Relaxed structures from a DFT study of interstitial Pt in Bi2Te3 (R-3m)

They can include metastable forms and reference structures, such as a clean host or a free molecule. Learned potentials proposed many of the starting structures, and made any amorphous part.

A periodic cell (Bi38PtTe57, charge +1, atomic moments summing to 0.7 μB), relaxed in r2SCAN+rVV10:
96
Lattice="-4.3949 10.1496 -10.4599 -15.3822 3.8061 0 -4.3949 12.687 10.4599" pbc="T T T"
Te -4.41 10.151 -10.456
Bi -8.801 12.635 -8.437
Bi -17.596 12.664 -8.412
Bi -13.218 12.705 -8.44
Te -10.992 11.384 -6.755
Te -4.395 7.586 -6.721
Te -15.383 11.415 -6.727
Te -6.601 11.443 -6.696
Te -17.587 15.214 -6.723
Te -13.194 15.236 -6.725
Te -8.826 15.266 -6.746
Pt -9.849 15.544 -4.311
Te -11.042 13.349 -4.006
Te -8.658 17.858 -3.822
Te -6.59 6.342 -3.716
Te -10.989 6.358 -3.717
Te -13.229 10.148 -3.692
Te -8.754 10.078 -3.711
Te -17.593 10.158 -3.719
Te -4.409 10.165 -3.733
Te -15.406 13.971 -3.726
Te -6.576 13.958 -3.728
Te -17.581 17.803 -3.732
Te -13.195 17.833 -3.73
Bi -8.757 12.629 -2.073
Bi -15.383 16.524 -2.051
Bi -10.959 16.606 -2.073
Bi -13.166 5.109 -2.023
Bi -8.778 5.083 -2.013
Bi -4.393 5.09 -2.012
Bi -15.407 8.859 -2.015
Bi -10.997 8.884 -2.007
Bi -6.56 8.864 -2.009
Bi -17.611 12.709 -2.041
Bi -13.284 12.671 -1.964
Bi -19.76 16.521 -2.038
Bi -6.575 16.509 -2.045
Bi -17.573 20.336 -2.018
Bi -13.201 20.34 -2.026
Bi -8.815 20.441 -1.896
Te -13.127 15.262 -0.066
Te -10.995 3.818 0.016
Te -6.598 3.83 0.026
Te -2.209 3.815 0.039
Te -13.198 7.613 0.013
Te -8.808 7.626 0
Te -4.376 7.605 0.024
Te -15.399 11.425 0.012
Te -10.985 11.425 -0.012
Te -6.601 11.423 -0.024
Te -17.557 15.24 -0.011
Te -8.804 15.23 -0.044
Te -19.774 19.041 -0.001
Te -15.378 19.035 0.004
Te -21.979 22.838 -0.004
Te -17.581 22.849 0.016
Te -13.188 22.865 0.031
Te -11.005 19.112 0.05
Bi -11.009 6.34 2.037
Bi -6.659 6.392 2.02
Bi -17.536 10.214 2.025
Bi -13.149 10.156 2.033
Bi -8.796 10.167 2.022
Bi -4.399 10.175 2.001
Bi -15.347 14.001 1.992
Bi -10.974 13.959 2.001
Bi -6.626 13.972 1.991
Bi -8.805 17.744 2.005
Bi -17.616 17.753 2.021
Bi -13.196 17.758 2.047
Bi -15.414 21.504 2.002
Bi -19.798 21.565 2.03
Bi -15.403 6.384 2.09
Bi -11.002 21.553 2.066
Te -15.356 8.902 3.744
Te -10.975 8.887 3.73
Te -6.578 8.919 3.719
Te -17.531 12.747 3.69
Te -13.165 12.697 3.706
Te -8.785 12.698 3.715
Te -19.803 16.499 3.704
Te -15.385 16.493 3.726
Te -10.98 16.48 3.715
Te -6.603 16.485 3.713
Te -17.59 20.289 3.725
Te -13.2 20.277 3.738
Te -15.366 11.448 6.742
Te -10.999 11.467 6.748
Te -13.191 15.244 6.748
Te -8.806 15.251 6.742
Te -19.788 19.039 6.738
Te -6.601 11.463 6.763
Te -17.604 15.248 6.779
Bi -15.379 13.977 8.446
Bi -6.616 13.996 8.438
Bi -10.992 13.992 8.459

A periodic cell (Bi20PtTe30), relaxed in r2SCAN+rVV10 with forces of up to 0.10 eV/Å left:
51
Lattice="-10.9873 3.8061 0 -2.1975 6.3435 -10.4599 -2.1975 -8.8809 -10.4599" pbc="T T T"
Bi -13.173 -0.093 -19.001
Bi -8.789 0.007 -18.847
Te -11.026 -1.323 -17.164
Te -6.607 -1.31 -17.101
Te -8.827 2.507 -17.11
Te -13.248 2.325 -16.953
Te -13.158 -2.481 -14.289
Te -8.746 -2.49 -14.297
Te -4.381 -2.507 -14.259
Te -10.967 1.296 -14.297
Te -6.56 1.306 -14.258
Te -13.213 5.098 -14.225
Bi -6.586 -3.827 -12.561
Bi -10.971 3.778 -12.566
Bi -10.963 -3.76 -12.54
Bi -13.183 0.002 -12.505
Bi -8.784 0.007 -12.54
Bi -4.432 -0.032 -12.452
Bi -6.586 3.829 -12.528
Bi -13.142 7.701 -12.547
Te -8.779 -5.06 -10.482
Te -4.373 -5.097 -10.465
Te -13.167 -5.047 -10.503
Te -10.994 -1.268 -10.492
Te -6.626 -1.287 -10.481
Te -13.161 2.514 -10.463
Te -8.804 2.538 -10.5
Te -4.326 2.558 -10.482
Te -10.968 6.344 -10.486
Te -6.582 6.351 -10.466
Bi -6.509 1.327 -8.568
Bi -4.455 -2.546 -8.494
Bi -2.175 1.239 -8.391
Bi -8.769 5.044 -8.418
Bi -4.36 5.106 -8.413
Bi -2.125 -6.319 -8.312
Bi -8.89 -2.501 -8.299
Bi -10.961 1.193 -8.321
Te -4.44 -0.038 -6.738
Te -10.983 3.75 -6.651
Te -6.574 3.758 -6.713
Te -2.192 3.763 -6.686
Te -2.282 -3.807 -6.599
Te -8.629 0.079 -6.602
Pt -10.854 -1.357 -6.517
Te -4.352 2.577 -3.851
Te -6.556 -1.226 -3.8
Te -2.165 -1.208 -3.821
Te -8.725 2.612 -3.835
Bi -6.563 1.321 -2.058
Bi -2.178 1.293 -2.091

A periodic cell (Bi20PtTe30), relaxed in r2SCAN+rVV10 with forces of up to 0.10 eV/Å left:
51
Lattice="-10.9873 3.8061 0 -2.1975 6.3435 -10.4599 -2.1975 -8.8809 -10.4599" pbc="T T T"
Te -4.444 -2.526 -20.833
Bi -8.781 -0.023 -18.824
Bi -13.15 0.037 -18.744
Te -6.598 -1.317 -17.087
Te -8.789 2.499 -17.101
Te -10.971 -1.318 -17.032
Te -13.212 2.514 -17.016
Te -13.175 5.022 -14.384
Te -13.185 -2.45 -14.291
Te -4.37 -2.492 -14.262
Te -8.681 -2.43 -14.315
Te -10.96 1.31 -14.271
Te -6.551 1.339 -14.282
Bi -13.252 7.581 -12.692
Bi -10.982 3.834 -12.573
Bi -6.586 3.845 -12.57
Bi -6.576 -3.774 -12.527
Bi -10.947 -3.611 -12.533
Bi -13.182 0.041 -12.505
Bi -4.379 0.028 -12.528
Bi -8.756 0.051 -12.518
Te -6.599 -1.277 -10.451
Te -4.412 2.544 -10.474
Te -13.17 2.562 -10.476
Te -8.796 2.583 -10.486
Te -10.965 6.344 -10.486
Te -8.763 -5.059 -10.412
Te -4.385 -5.088 -10.431
Te -10.979 -1.216 -10.43
Te -6.571 6.343 -10.442
Bi -2.19 -6.35 -8.371
Bi -4.377 -2.536 -8.405
Bi -10.977 1.297 -8.39
Bi -6.603 1.266 -8.44
Bi -2.2 1.302 -8.416
Bi -8.784 5.099 -8.382
Bi -4.408 5.059 -8.393
Bi -8.792 -2.535 -8.348
Te -4.426 -0.019 -6.688
Te -6.636 3.741 -6.654
Te -11.018 3.808 -6.651
Te -2.196 -3.82 -6.646
Te -8.816 -0.009 -6.638
Te -2.216 3.767 -6.634
Te -6.558 -1.285 -3.925
Te -2.224 -1.141 -3.893
Te -8.723 2.586 -3.881
Te -4.307 2.632 -3.841
Bi -6.517 1.22 -2.184
Bi -2.175 1.31 -2.065
Pt -8.83 2.631 -1.108

A periodic cell (Bi20PtTe30, charge +2), relaxed in r2SCAN+rVV10 with forces of up to 0.13 eV/Å left:
51
Lattice="-10.9873 3.8061 0 -2.1975 6.3435 -10.4599 -2.1975 -8.8809 -10.4599" pbc="T T T"
Bi -13.225 -0.055 -18.823
Bi -8.895 0.017 -18.817
Te -13.206 2.485 -17.082
Te -11.052 -1.309 -17.038
Te -6.63 -1.134 -16.912
Pt -5.37 2.748 -14.857
Te -6.742 0.67 -14.629
Te -4.379 -2.614 -14.286
Te -13.192 5.095 -14.277
Te -13.228 -2.553 -14.232
Te -8.887 -2.563 -14.209
Te -11.029 1.297 -14.243
Bi -4.403 -0.151 -12.65
Bi -6.548 3.892 -12.638
Bi -11.093 -3.898 -12.51
Bi -6.672 -3.827 -12.477
Bi -13.203 -0.033 -12.522
Bi -11.012 3.834 -12.534
Bi -13.182 7.613 -12.53
Bi -9.02 -0.141 -12.421
Te -4.434 -5.101 -10.452
Te -11.067 -1.325 -10.457
Te -6.629 -1.252 -10.465
Te -2.271 -1.25 -10.523
Te -8.717 2.598 -10.485
Te -8.815 -5.107 -10.42
Te -4.404 2.565 -10.408
Te -10.997 6.337 -10.444
Te -2.241 6.294 -10.421
Te -6.606 6.397 -10.37
Bi -10.85 1.38 -8.515
Bi -4.435 4.837 -8.494
Bi -8.816 -2.561 -8.401
Bi -4.487 -2.438 -8.372
Bi -2.188 1.228 -8.41
Bi -6.647 1.254 -8.393
Bi -8.786 5.1 -8.37
Bi -2.22 -6.422 -8.307
Te -2.172 -3.779 -6.806
Te -8.855 -0.025 -6.69
Te -10.984 3.758 -6.672
Te -6.671 -3.782 -6.632
Te -4.43 -0.02 -6.626
Te -6.621 3.749 -6.629
Te -2.253 3.711 -6.646
Te -2.111 -1.228 -3.903
Te -6.59 -1.219 -3.822
Te -8.774 2.533 -3.815
Te -4.385 2.571 -3.754
Bi -6.606 1.25 -2.034
Bi -2.257 1.426 -1.845

A periodic cell (Bi20PtTe30), relaxed in r2SCAN+rVV10:
51
Lattice="-10.9873 3.8061 0 -2.1975 6.3435 -10.4599 -2.1975 -8.8809 -10.4599" pbc="T T T"
Bi -13.202 -0.026 -18.873
Bi -8.786 -0.022 -18.849
Te -11.006 -1.302 -17.12
Te -6.627 -1.328 -17.115
Te -13.235 2.486 -17.145
Te -13.195 -2.522 -14.282
Te -8.788 -2.491 -14.285
Te -4.381 -2.478 -14.274
Te -10.981 1.314 -14.288
Te -6.585 1.363 -14.305
Te -13.167 5.132 -14.269
Te -8.732 5.057 -14.283
Bi -13.187 -0.006 -12.551
Bi -10.996 -3.801 -12.531
Bi -6.601 -3.794 -12.547
Bi -8.82 0.009 -12.547
Bi -4.39 0.02 -12.526
Bi -11.005 3.816 -12.538
Bi -13.188 7.624 -12.513
Bi -6.592 3.815 -12.436
Te -8.809 -5.095 -10.485
Te -4.402 -5.089 -10.499
Te -11.001 -1.276 -10.472
Te -6.625 -1.277 -10.488
Te -2.213 -1.277 -10.492
Te -4.389 2.518 -10.45
Te -10.999 6.332 -10.47
Te -8.796 2.524 -10.449
Te -6.609 6.336 -10.444
Bi -4.417 -2.571 -8.506
Bi -2.22 -6.388 -8.426
Bi -8.812 -2.572 -8.426
Bi -10.992 1.238 -8.402
Bi -6.624 1.224 -8.414
Bi -2.192 1.236 -8.395
Bi -4.41 5.041 -8.398
Bi -8.814 5.061 -8.392
Te -2.275 -3.81 -6.657
Te -8.834 -0.08 -6.669
Te -11.017 3.739 -6.652
Te -6.632 3.727 -6.671
Te -2.226 3.736 -6.658
Te -6.563 -3.805 -6.626
Te -4.428 -0.121 -6.638
Pt -4.407 -2.551 -5.235
Te -2.248 -1.292 -3.855
Te -8.768 2.565 -3.796
Te -4.388 2.576 -3.831
Bi -6.594 1.292 -2.056
Bi -2.228 1.27 -2.095
Te -0.006 0.001 0

A periodic cell (Bi38PtTe57, charge +4), relaxed in r2SCAN+rVV10:
96
Lattice="-4.3949 10.1496 -10.4599 -15.3822 3.8061 0 -4.3949 12.687 10.4599" pbc="T T T"
Bi -13.198 12.621 -8.419
Bi -17.619 12.683 -8.432
Bi -6.57 8.886 -8.345
Bi -8.794 12.705 -8.331
Te -4.366 7.587 -6.689
Te -15.401 11.412 -6.721
Te -10.98 11.41 -6.68
Te -6.549 11.445 -6.692
Te -17.572 15.23 -6.748
Te -13.181 15.169 -6.729
Te -8.832 15.285 -6.737
Te -11.03 6.322 -3.764
Te -6.596 6.356 -3.772
Te -4.386 10.15 -3.778
Te -13.212 10.185 -3.768
Te -8.797 10.161 -3.784
Te -6.596 14.001 -3.778
Te -17.605 17.775 -3.764
Te -17.563 10.159 -3.735
Te -15.423 14.014 -3.742
Te -10.995 14.02 -3.749
Te -8.727 17.754 -3.73
Te -13.167 18.006 -3.698
Bi -8.785 5.065 -2.123
Bi -11.007 8.884 -2.115
Bi -6.607 8.883 -2.092
Bi -17.623 12.683 -2.066
Bi -13.206 12.743 -2.108
Bi -8.803 12.7 -2.099
Bi -19.815 16.495 -2.108
Bi -15.473 16.537 -2.05
Bi -13.188 5.082 -1.998
Bi -4.379 5.143 -2.034
Bi -15.342 8.891 -2.025
Bi -10.841 16.519 -1.988
Bi -6.566 16.477 -2.018
Bi -17.579 20.243 -2.006
Bi -8.692 20.245 -1.997
Bi -13.122 20.321 -1.655
Te -2.216 3.762 -0.051
Te -8.797 7.562 -0.095
Te -11.032 11.445 -0.099
Te -6.579 11.455 -0.065
Te -6.593 3.809 0.004
Te -13.155 7.628 0.001
Te -4.409 7.648 -0.003
Te -15.341 11.403 0.019
Te -13.166 15.227 0.028
Te -8.811 15.231 -0.029
Te -17.61 15.266 -0.017
Te -19.749 18.999 0.019
Te -17.565 22.808 0.005
Te -8.815 22.826 0.001
Te -22.013 22.857 -0.019
Te -10.966 3.855 0.057
Te -15.396 18.998 0.068
Te -10.942 19.01 0.096
Te -13.18 22.897 0.101
Bi -8.852 10.137 1.659
Bi -15.378 6.339 1.999
Bi -10.97 6.254 2.014
Bi -6.702 6.287 2.002
Bi -17.64 10.164 2.003
Bi -13.282 10.21 1.996
Bi -4.397 10.214 2.009
Bi -11.136 13.936 1.986
Bi -15.41 13.979 2.017
Bi -6.505 13.918 2.05
Bi -8.769 17.716 2.109
Bi -17.546 17.768 2.109
Bi -13.172 17.755 2.101
Bi -19.734 21.577 2.068
Bi -15.368 21.571 2.097
Te -15.397 8.893 3.689
Te -10.801 8.997 3.734
Te -6.786 8.984 3.709
Te -8.81 12.455 3.7
Te -17.625 12.679 3.689
Te -13.249 12.703 3.729
Te -10.976 16.432 3.749
Te -6.554 16.439 3.74
Te -19.757 16.49 3.766
Te -15.382 16.456 3.778
Te -17.592 20.304 3.783
Te -13.175 20.293 3.786
Pt -8.79 10.155 5.232
Te -6.779 11.312 6.729
Te -13.145 15.177 6.737
Te -8.793 15.284 6.732
Te -10.793 11.326 6.758
Te -15.336 11.432 6.771
Te -17.567 15.218 6.766
Te -19.784 19.032 6.752
Bi -6.608 14.051 8.448
Bi -15.324 13.948 8.455
Bi -10.881 14.022 8.462

A periodic cell (Bi38PtTe57, charge +2), relaxed in r2SCAN+rVV10:
96
Lattice="-4.3949 10.1496 -10.4599 -15.3822 3.8061 0 -4.3949 12.687 10.4599" pbc="T T T"
Te -19.757 13.96 -10.437
Bi -6.567 8.88 -8.373
Bi -13.2 12.645 -8.437
Bi -17.58 12.661 -8.428
Bi -8.795 12.715 -8.372
Te -4.366 7.579 -6.706
Te -15.368 11.391 -6.726
Te -10.986 11.424 -6.705
Te -6.58 11.427 -6.7
Te -17.582 15.207 -6.736
Te -13.221 15.19 -6.74
Te -8.825 15.268 -6.736
Te -10.988 6.331 -3.765
Te -6.578 6.329 -3.754
Te -4.413 10.137 -3.762
Te -13.21 10.18 -3.753
Te -8.81 10.151 -3.769
Te -6.613 13.981 -3.754
Te -17.63 17.769 -3.758
Te -17.58 10.166 -3.729
Te -15.425 14.007 -3.732
Te -11.003 14.019 -3.737
Te -8.741 17.8 -3.714
Te -13.164 17.982 -3.743
Bi -8.775 5.045 -2.091
Bi -11.006 8.876 -2.09
Bi -6.61 8.871 -2.077
Bi -13.204 12.735 -2.082
Bi -8.808 12.692 -2.075
Bi -19.833 16.461 -2.089
Bi -15.444 16.559 -2.093
Bi -13.153 5.076 -2.033
Bi -4.37 5.11 -2.02
Bi -15.371 8.9 -2.029
Bi -17.607 12.679 -2.011
Bi -10.853 16.532 -1.994
Bi -6.575 16.499 -2.016
Bi -17.601 20.243 -1.982
Bi -8.711 20.339 -1.983
Bi -13.087 20.352 -1.777
Te -8.808 7.561 -0.065
Te -11.038 11.421 -0.069
Te -10.976 3.778 -0.017
Te -6.589 3.806 0.002
Te -2.198 3.828 0.018
Te -13.196 7.607 -0.02
Te -4.427 7.637 -0.001
Te -15.408 11.443 -0.026
Te -6.614 11.426 -0.04
Te -13.161 15.229 0.031
Te -8.811 15.222 -0.032
Te -17.598 15.265 -0.008
Te -19.752 18.994 0.006
Te -15.354 19.022 0.042
Te -21.944 22.811 0.023
Te -17.54 22.804 0.002
Te -10.934 19.023 0.064
Te -13.159 22.885 0.062
Bi -8.888 10.099 1.774
Bi -15.406 6.344 2.035
Bi -11.044 6.295 1.991
Bi -6.704 6.31 2.045
Bi -13.263 10.112 1.983
Bi -17.628 10.164 1.994
Bi -4.365 10.206 1.984
Bi -11.118 13.917 1.991
Bi -15.393 13.953 2.018
Bi -19.743 21.573 2.011
Bi -6.529 13.894 2.094
Bi -8.766 17.712 2.084
Bi -17.516 17.795 2.085
Bi -13.16 17.756 2.074
Bi -15.355 21.574 2.075
Te -15.413 8.888 3.715
Te -11.001 8.874 3.661
Te -6.774 8.996 3.746
Te -8.807 12.467 3.747
Te -17.603 12.707 3.708
Te -13.227 12.651 3.715
Te -10.965 16.428 3.741
Te -6.544 16.447 3.735
Te -19.721 16.495 3.755
Te -15.356 16.472 3.755
Te -17.552 20.308 3.759
Te -13.16 20.293 3.768
Pt -8.792 10.148 5.23
Te -10.807 11.307 6.713
Te -17.543 15.221 6.749
Te -13.141 15.182 6.732
Te -8.743 15.255 6.74
Te -19.766 19.045 6.732
Te -15.349 11.396 6.753
Te -6.583 11.427 6.797
Bi -10.869 13.989 8.413
Bi -15.326 13.94 8.464
Bi -6.525 14.001 8.468

A periodic cell (Bi38PtTe57), relaxed in r2SCAN+rVV10:
96
Lattice="-4.3949 10.1496 -10.4599 -15.3822 3.8061 0 -4.3949 12.687 10.4599" pbc="T T T"
Te -4.41 10.15 -10.449
Bi -17.628 12.705 -8.405
Bi -13.194 12.713 -8.402
Bi -8.79 12.687 -8.424
Te -13.161 15.265 -6.772
Te -4.408 7.591 -6.717
Te -15.437 11.447 -6.659
Te -10.978 11.43 -6.72
Te -6.595 11.41 -6.732
Te -17.591 15.246 -6.725
Te -8.786 15.225 -6.74
Pt -16.413 12.039 -4.155
Te -17.614 9.756 -3.953
Te -15.055 14.215 -3.937
Te -11.005 6.342 -3.728
Te -6.618 6.334 -3.731
Te -13.186 10.151 -3.746
Te -8.816 10.161 -3.737
Te -4.429 10.196 -3.706
Te -10.943 13.971 -3.716
Te -6.602 13.99 -3.72
Te -17.595 17.798 -3.709
Te -13.194 17.797 -3.701
Te -8.794 17.782 -3.718
Bi -15.394 8.867 -2.08
Bi -13.179 12.724 -2.083
Bi -13.17 5.064 -2.01
Bi -8.806 5.085 -2.029
Bi -4.442 5.088 -1.985
Bi -11.001 8.893 -2.04
Bi -6.625 8.898 -2.048
Bi -8.774 12.692 -2.021
Bi -19.801 16.523 -2.03
Bi -10.983 16.509 -2.023
Bi -6.594 16.522 -2.01
Bi -15.402 16.558 -1.975
Bi -17.584 20.327 -2.009
Bi -13.175 20.322 -2.01
Bi -8.783 20.309 -2.014
Bi -17.68 12.72 -1.941
Te -10.989 3.792 0.023
Te -6.618 3.803 0.022
Te -2.206 3.811 -0.008
Te -13.201 7.608 -0.012
Te -8.801 7.608 -0.006
Te -4.426 7.591 -0.005
Te -15.391 11.419 -0.031
Te -10.996 11.42 -0.014
Te -6.588 11.372 -0.021
Te -13.193 15.222 -0.009
Te -8.799 15.217 -0.003
Te -17.579 15.258 -0.002
Te -15.396 19.048 0.022
Te -10.992 19.03 0.009
Te -19.783 19.064 0.034
Te -21.982 22.848 0.026
Te -17.596 22.842 0.037
Te -13.198 22.838 0.021
Bi -15.399 6.341 2.027
Bi -6.592 6.344 1.989
Bi -11.015 6.352 2.001
Bi -17.583 10.14 2.016
Bi -13.219 10.146 1.998
Bi -8.828 10.136 2.012
Bi -4.423 10.131 2.039
Bi -15.397 13.925 2.007
Bi -11.011 13.936 2.019
Bi -6.619 13.901 1.982
Bi -13.203 17.74 2.029
Bi -8.814 17.742 2.023
Bi -11.008 21.551 2.042
Bi -17.591 17.756 2.054
Bi -19.809 21.535 2.054
Bi -15.403 21.575 2.056
Te -15.387 8.875 3.719
Te -11.01 8.878 3.706
Te -6.605 8.87 3.714
Te -17.58 12.671 3.719
Te -13.194 12.668 3.713
Te -8.799 12.669 3.715
Te -6.617 16.39 3.687
Te -19.791 16.467 3.721
Te -15.382 16.464 3.723
Te -10.997 16.47 3.722
Te -13.194 20.275 3.733
Te -17.589 20.295 3.754
Te -15.391 11.434 6.745
Te -6.6 11.427 6.746
Te -17.58 15.221 6.745
Te -13.196 15.224 6.746
Te -10.998 11.428 6.75
Te -8.823 15.232 6.766
Te -19.766 18.986 6.75
Bi -15.377 13.963 8.449
Bi -6.6 13.962 8.448
Bi -11.001 13.951 8.455

A periodic cell (Bi38PtTe57, charge +3, atomic moments summing to 0.7 μB), relaxed in r2SCAN+rVV10:
96
Lattice="-4.3949 10.1496 -10.4599 -15.3822 3.8061 0 -4.3949 12.687 10.4599" pbc="T T T"
Bi -13.201 12.634 -8.445
Bi -17.616 12.69 -8.443
Bi -6.579 8.897 -8.348
Bi -8.794 12.728 -8.342
Te -17.58 15.234 -6.754
Te -4.37 7.6 -6.697
Te -15.391 11.422 -6.738
Te -10.986 11.43 -6.696
Te -6.557 11.456 -6.694
Te -13.209 15.178 -6.739
Te -8.822 15.289 -6.728
Te -11.012 6.339 -3.756
Te -6.588 6.362 -3.759
Te -4.384 10.146 -3.759
Te -13.203 10.197 -3.755
Te -8.793 10.17 -3.772
Te -6.596 14.002 -3.764
Te -17.606 17.772 -3.763
Te -17.559 10.182 -3.712
Te -15.413 14.026 -3.729
Te -10.992 14.035 -3.74
Te -8.73 17.791 -3.721
Te -13.155 18.011 -3.717
Bi -8.777 5.064 -2.109
Bi -10.995 8.896 -2.101
Bi -6.598 8.89 -2.075
Bi -8.796 12.711 -2.084
Bi -13.195 12.754 -2.092
Bi -19.815 16.486 -2.097
Bi -15.438 16.567 -2.073
Bi -13.171 5.09 -2
Bi -4.37 5.152 -2.017
Bi -15.337 8.91 -2.008
Bi -17.599 12.692 -2.021
Bi -10.838 16.542 -1.986
Bi -6.571 16.499 -2.006
Bi -17.591 20.241 -2.004
Bi -8.711 20.306 -1.998
Bi -13.113 20.359 -1.7
Te -8.795 7.567 -0.079
Te -11.025 11.451 -0.079
Te -6.589 11.462 -0.051
Te -0.01 0.011 0.009
Te -10.973 3.818 0.022
Te -6.588 3.82 0
Te -2.207 3.816 -0.018
Te -13.168 7.63 -0.003
Te -4.41 7.664 0.004
Te -15.359 11.438 0.016
Te -13.16 15.24 0.037
Te -8.81 15.239 -0.029
Te -17.599 15.283 0.005
Te -19.75 19.002 0.013
Te -17.558 22.808 0.002
Te -21.986 22.85 -0.005
Te -15.38 19.017 0.057
Te -10.94 19.033 0.084
Te -13.17 22.908 0.087
Bi -8.858 10.122 1.706
Bi -11.001 6.28 1.996
Bi -6.708 6.312 2.041
Bi -15.391 6.358 2.003
Bi -17.63 10.194 2.012
Bi -13.255 10.171 2.007
Bi -4.367 10.239 1.991
Bi -11.126 13.935 1.999
Bi -15.392 13.98 2.023
Bi -19.752 21.596 2.037
Bi -6.514 13.922 2.075
Bi -8.773 17.73 2.097
Bi -17.532 17.802 2.106
Bi -13.172 17.767 2.089
Bi -15.366 21.588 2.085
Te -15.4 8.901 3.7
Te -10.878 8.941 3.692
Te -6.78 8.997 3.723
Te -8.808 12.458 3.72
Te -17.611 12.716 3.707
Te -13.23 12.684 3.733
Te -10.972 16.445 3.747
Te -6.556 16.459 3.741
Te -19.739 16.511 3.767
Te -15.37 16.481 3.775
Te -17.581 20.336 3.769
Te -13.171 20.307 3.782
Pt -8.793 10.158 5.233
Te -10.797 11.33 6.743
Te -13.146 15.186 6.737
Te -8.767 15.295 6.742
Te -15.346 11.416 6.756
Te -6.696 11.381 6.775
Te -17.558 15.233 6.762
Te -19.777 19.054 6.761
Bi -10.872 14.029 8.446
Bi -15.328 13.94 8.452
Bi -6.575 14.048 8.464

A periodic cell (Bi38PtTe57), relaxed in r2SCAN+rVV10:
96
Lattice="-4.3949 10.1496 -10.4599 -15.3822 3.8061 0 -4.3949 12.687 10.4599" pbc="T T T"
Te -4.411 10.148 -10.448
Bi -17.62 12.707 -8.396
Bi -13.179 12.72 -8.394
Bi -8.783 12.693 -8.409
Te -4.411 7.603 -6.684
Te -15.427 11.436 -6.664
Te -10.983 11.438 -6.682
Te -6.597 11.423 -6.691
Te -17.593 15.245 -6.689
Te -8.789 15.24 -6.714
Te -13.152 15.279 -6.731
Pt -16.422 12.016 -4.17
Te -17.625 9.751 -3.967
Te -15.069 14.191 -3.958
Te -11.002 6.329 -3.762
Te -6.614 6.326 -3.761
Te -13.185 10.145 -3.779
Te -8.811 10.149 -3.775
Te -10.944 13.961 -3.754
Te -6.602 13.982 -3.755
Te -8.79 17.769 -3.756
Te -4.435 10.187 -3.747
Te -17.591 17.783 -3.744
Te -13.195 17.787 -3.735
Bi -15.404 8.86 -2.093
Bi -11.009 8.886 -2.06
Bi -6.631 8.895 -2.06
Bi -13.18 12.717 -2.091
Bi -13.178 5.056 -2.021
Bi -8.813 5.077 -2.042
Bi -4.453 5.067 -2.005
Bi -8.783 12.686 -2.035
Bi -17.661 12.77 -1.961
Bi -19.809 16.511 -2.048
Bi -15.415 16.549 -1.984
Bi -10.993 16.504 -2.04
Bi -6.602 16.516 -2.026
Bi -17.59 20.319 -2.024
Bi -13.182 20.315 -2.025
Bi -8.791 20.3 -2.03
Te -10.989 3.794 0.026
Te -6.615 3.798 0.02
Te -2.204 3.808 -0.007
Te -13.198 7.609 -0.006
Te -8.801 7.606 -0.008
Te -4.406 7.597 -0.025
Te -15.391 11.425 -0.029
Te -10.992 11.416 -0.011
Te -6.587 11.373 -0.02
Te -13.191 15.222 -0.009
Te -8.8 15.217 -0.004
Te -17.585 15.293 0.025
Te -15.394 19.045 0.021
Te -10.992 19.029 0.011
Te -19.783 19.053 0.03
Te -21.985 22.845 0.022
Te -17.595 22.838 0.035
Te -13.198 22.837 0.02
Bi -15.392 6.348 2.044
Bi -11.01 6.361 2.021
Bi -6.586 6.362 2.004
Bi -17.575 10.15 2.027
Bi -8.82 10.143 2.025
Bi -13.214 10.157 2.014
Bi -15.392 13.937 2.023
Bi -11.004 13.943 2.035
Bi -6.615 13.909 1.999
Bi -13.197 17.747 2.049
Bi -8.807 17.749 2.04
Bi -19.796 21.518 2.047
Bi -4.416 10.141 2.058
Bi -17.583 17.765 2.071
Bi -15.401 21.583 2.074
Bi -11.004 21.559 2.059
Te -11.01 8.892 3.743
Te -8.803 12.675 3.747
Te -6.616 16.398 3.717
Te -15.391 8.891 3.754
Te -6.606 8.885 3.754
Te -17.581 12.681 3.752
Te -13.199 12.682 3.751
Te -19.794 16.478 3.757
Te -15.387 16.477 3.764
Te -10.999 16.479 3.761
Te -17.599 20.314 3.795
Te -13.199 20.288 3.771
Te -15.387 11.424 6.713
Te -10.993 11.415 6.712
Te -6.597 11.415 6.71
Te -17.578 15.213 6.711
Te -13.195 15.211 6.714
Te -8.82 15.204 6.726
Te -19.761 18.978 6.717
Bi -11.008 13.939 8.437
Bi -15.387 13.957 8.438
Bi -6.607 13.951 8.434
